DFT results

Formula; Symmetry; Case; measured; Functional; Remark; Result
SnGeO4; Cmmm; +2.4% uniaxial strain along [010], other dimensions held; -; HSE06@PBE; -; calculated bandgap 2.61 eV
InAl2; I4/mmm; at 4 GPa; -; r2SCAN; -; volume 18.2 Å³ per atom
Cs-I; -; -; -; r2SCAN+rVV10; -; "DOS within ~0.2 eV of E_F 1.177 states/eV per atom; avg. Fermi velocity v_F 6.179 10⁵ m/s"
ZnCdV₂O₇; C2/m; C2 ordering, 67% unlike pairs; -; PBE; -; volume 13.7 Å³ per atom
PbGe; P3̄m1; -; -; PET-MAD-S 1.6 (machine-learned potential); -; frequency of the lowest Γ-point optical mode (negative values denote imaginary frequencies) 28.97 cm-1
InGa₃Se₂S₂; P3m1; uniaxial strain ε = -1.5% along [11̄00]; -; MACE-MPA-0+D3(BJ) (machine-learned potential); -; volume 24.5 Å³ per atom
B1 InN; -; uniaxial strain ε = -0.8% along [001]; -; PBEsol; doubtful; DOS within ~0.2 eV of E_F 0.021 states/eV per atom
Sn2Pb3Si3; P3m1; -; -; PBEsol; -; DOS within ~0.2 eV of E_F 0.134 states/eV per atom
SiO₂; P6₂22; at p = 5 GPa; SiO2 (P6222) at ambient pressure: volume 13.23 Å³/atom (diffraction); PET-MAD-S 1.6 (machine-learned potential); -; volume 13.2 Å³ per atom
Al4SbAs3; P-43m; +1.5% biaxial strain in the (001) plane, other dimensions held; -; HSE06@PBE; -; calculated direct band gap 1.286 eV
HfSi2O6; C222; at 4 GPa; -; rev-vdW-DF2; doubtful; hole conductivity effective mass (directional harmonic mean) 1.806 mₑ
Fe13Sn3; Pm-3m; -; -; PBE; -; calculated bandgap 0.00 eV